Mg5S4Se [I-4m2] by PBEsol+D3(BJ) -> formation energy from the elements -1.46 eV/atom
Fe2BiSb2O7 [P21] by PBE+U -> formation energy from the elements -1.57 eV/atom
HgCl [I4/mmm] by DFT (LDA) -> formation energy from the elements -0.68 eV/atom [measured: formation enthalpy -265.2 kJ/mol for Hg2Cl2 (compiled standard thermodynamic table)]
ordered LuIn0.5Ga0.5O3 [P-3m1] by DFT (PBEsol) -> formation energy from the elements -2.43 eV/atom